| Crystal | Space group | Case | measured | Theory | Remark | Result |
|---|---|---|---|---|---|---|
| SrAuSn3 | I4mm, No. 107 | - | - | DFT-LDA | - | electronic density of states near the Fermi level (within about 0.2 eV) 0.282 states/eV per atom |
| HfW2S6 | P-31m, No. 162 | - | - | vdW-DF-C09 | - | electronic density of states near the Fermi level (within about 0.2 eV) 0.454 states/eV per atom |
| Ta7Pt | I4/mmm | -1.5% uniaxial strain along [100], other dimensions held | - | BLYP | - | electronic density of states near the Fermi level (within about 0.2 eV) 0.730 states/eV per atom; ΔE vs. the undeformed cell 3.619 meV per atom; uniaxial stress σ (positive in tension) -4.544 GPa |
| In3BN2P2 | P-4m2, No. 115 | - | - | r2SCAN+SOC | - | electronic density of states near the Fermi level (within about 0.2 eV) 0.094 states/eV per atom |
| Ca2ZnNi2 | Immm, No. 71 | +1.6% biaxial (100) strain at constant perpendicular cell length | - | DFT-LDA | - | electronic density of states near the Fermi level (within about 0.2 eV) 0.520 states/eV per atom |
| Ga3AlP2Sb2 | P3m1 | on the lattice of Ga3AlAs2Sb2 | - | r2SCAN meta-GGA | - | electronic density of states near the Fermi level (within about 0.2 eV) 0.027 states/eV per atom |
| Sn2Ge5C | Cmm2, No. 35 | -0.8% biaxial strain parallel to (100) | - | GGA-PBEsol | - | electronic density of states near the Fermi level (within about 0.2 eV) 0.143 states/eV per atom; ΔE vs. the undeformed cell 1.126 meV per atom; average in-plane stress (tensile positive) -1.065 GPa |
| TiWCoCu | Pmmm | -1% uniaxial strain along [001] | - | HISS | - | electronic density of states near the Fermi level (within about 0.2 eV) 0.556 states/eV per atom; average Fermi velocity 4.512 10⁵ m/s; ΔE vs. the undeformed cell 0.463 meV per atom; uniaxial stress σ (positive in tension) -0.879 GPa |
| Ca2HfZrAs4 | P2/m, No. 10 | in the unit cell of Ca2HfZrP4 | - | HSE06 hybrid DFT | - | electronic density of states near the Fermi level (within about 0.2 eV) 0.095 states/eV per atom |
| MnCu4In | F-43m, No. 216 | uniaxial strain ∥ [110]: +3%, transverse dimensions constant | unstrained MnCu4In (P63mc): ordered moment = 4.5 μB (for Mn, at 22 K, by neutron diffraction) | GGA-PBEsol | - | electronic density of states near the Fermi level (within about 0.2 eV) 0.314 states/eV per atom; degree of spin polarisation around EF 36.00 %; maximum site-projected spin moment 3.988 Bohr magnetons; ΔE vs. the undeformed cell 7.080 meV per atom; uniaxial stress σ (positive in tension) 5.478 GPa |
| SrZn5 | P6/mmm, No. 191 | - | - | HISS | doubtful | electronic density of states near the Fermi level (within about 0.2 eV) 0.395 states/eV per atom |
| RuWCN | I41md, No. 109 | - | - | r2SCAN meta-GGA | - | electronic density of states near the Fermi level (within about 0.2 eV) 0.554 states/eV per atom |
| Ba2CuO3 | Immm, No. 71 | -1.5% biaxial strain parallel to (001) | - | OFR2 | - | electronic density of states near the Fermi level (within about 0.2 eV) 0.117 states/eV per atom |
| RuPt3 | P4/mmm | - | - | r2SCAN meta-GGA | - | electronic density of states near the Fermi level (within about 0.2 eV) 1.241 states/eV per atom; average Fermi velocity 3.769 10⁵ m/s; Drude plasma energy ħω_p averaged over directions 7.067 eV; ωp (basal plane) 7.547 eV; c-axis unscreened plasma energy 5.995 eV; orientationally averaged ρλ figure of merit 5.457 10⁻¹⁶ Ω m² |
| CaAu4Sb2 | R-3m, No. 166 | - | - | N12-SX | - | electronic density of states near the Fermi level (within about 0.2 eV) 0.171 states/eV per atom |
| CsCl-type CoFe | - | -1.2% biaxial strain parallel to (110) | unstrained CoFe (Pm-3m): ordered moment = 2.9 μB (for Fe, ordered alloy, neutron diffraction and magnetometer) | HISS | - | electronic density of states near the Fermi level (within about 0.2 eV) 0.114 states/eV per atom; degree of spin polarisation around EF 92.62 %; maximum site-projected spin moment 3.409 Bohr magnetons; ΔE vs. the undeformed cell 4.351 meV per atom; average in-plane stress (tensile positive) -5.266 GPa |
| W2NiAl3 | R-3m | on the lattice of Ta2NiAl3 | - | r2SCAN meta-GGA | - | electronic density of states near the Fermi level (within about 0.2 eV) 0.421 states/eV per atom |
| YCo2B2 | I4/mmm | - | - | r2SCAN meta-GGA | - | electronic density of states near the Fermi level (within about 0.2 eV) 0.311 states/eV per atom; Drude plasma energy ħω_p averaged over directions 4.336 eV; ωp (basal plane) 3.911 eV; c-axis unscreened plasma energy 5.080 eV; orientationally averaged ρλ figure of merit 14.37 10⁻¹⁶ Ω m²; in-plane ρλ product 18.30 10⁻¹⁶ Ω m² |
| B2 RhAl | Pm-3m, No. 221 | -1% strain applied along the [110] axis | - | v2-sregTM | - | electronic density of states near the Fermi level (within about 0.2 eV) 0.277 states/eV per atom; average Fermi velocity 5.549 10⁵ m/s |
| NiAs-type AlAs | P63/mmc | +1.2% biaxial strain in the (0001) plane | - | SCAN | - | electronic density of states near the Fermi level (within about 0.2 eV) 0.136 states/eV per atom; ΔE vs. the undeformed cell 2.543 meV per atom; average in-plane stress (tensile positive) 2.226 GPa |
| Ag7Cu | Fm-3m, No. 225 | in the unit cell of Pt7Cu | - | LAK | - | electronic density of states near the Fermi level (within about 0.2 eV) 0.254 states/eV per atom |
| Pb3Se4 | C2/m, No. 12 | in the unit cell of Sn3Se4 | - | BEEF-vdW | - | electronic density of states near the Fermi level (within about 0.2 eV) 0.468 states/eV per atom |
| Ta2PtPd | Cmmm | +1.5% biaxial strain in the (001) plane, other dimensions held | - | LAK | - | electronic density of states near the Fermi level (within about 0.2 eV) 0.621 states/eV per atom; average Fermi velocity 5.413 10⁵ m/s; average in-plane stress (tensile positive) 7.368 GPa |
| YRhAgZn | F-43m, No. 216 | - | - | OFR2 | - | electronic density of states near the Fermi level (within about 0.2 eV) 0.574 states/eV per atom; average Fermi velocity 5.500 10⁵ m/s |
| Cd3Pt4Li | I4/mmm, No. 139 | in the unit cell of Cd3Pt4In | - | HSE06 hybrid DFT | - | electronic density of states near the Fermi level (within about 0.2 eV) 0.256 states/eV per atom |
| Ag2Ru5 | I4/mmm, No. 139 | - | - | r2SCAN meta-GGA | - | electronic density of states near the Fermi level (within about 0.2 eV) 1.012 states/eV per atom; arithmetic mean of the Voigt and Reuss shear moduli 104.1 GPa; Hill Young's modulus EH 268.5 GPa; C11 446.8 GPa; C12 75.52 GPa; C13 152.4 GPa |
| MgHf3N4 | Pm-3m, No. 221 | under +1.2% shear between [001] and [110] | - | LAK | - | electronic density of states near the Fermi level (within about 0.2 eV) 0.142 states/eV per atom; ΔE vs. the undeformed cell 0.902 meV per atom; shear component of the stress tensor 2.121 GPa |
| YZrInAl | P4mm, No. 99 | - | - | HSE06 hybrid DFT | - | electronic density of states near the Fermi level (within about 0.2 eV) 0.630 states/eV per atom; average Fermi velocity 3.784 10⁵ m/s |
| Co2AlSi2 | P-3m1, No. 164 | +1.5% biaxial (10-10) strain at constant perpendicular cell length | - | HSE06 hybrid DFT | - | electronic density of states near the Fermi level (within about 0.2 eV) 0.224 states/eV per atom; ΔE vs. the undeformed cell 8.413 meV per atom; average in-plane stress (tensile positive) 7.274 GPa |
| Sc2Ir3Zn | P-3m1, No. 164 | - | - | r2SCAN+SOC | - | electronic density of states near the Fermi level (within about 0.2 eV) 0.300 states/eV per atom |
| NbWSSe3 | P3m1, No. 156 | - | - | r2SCAN+D3(BJ)+SOC | - | electronic density of states near the Fermi level (within about 0.2 eV) 0.496 states/eV per atom |
| AgLaCu | P4/nmm, No. 129 | in the unit cell of MgLaCu | - | GGA-PBEsol | - | electronic density of states near the Fermi level (within about 0.2 eV) 0.909 states/eV per atom; Drude plasma energy ħω_p averaged over directions 4.114 eV; ωp (basal plane) 4.540 eV; c-axis unscreened plasma energy 3.093 eV; orientationally averaged ρλ figure of merit 12.60 10⁻¹⁶ Ω m²; in-plane ρλ product 10.41 10⁻¹⁶ Ω m² |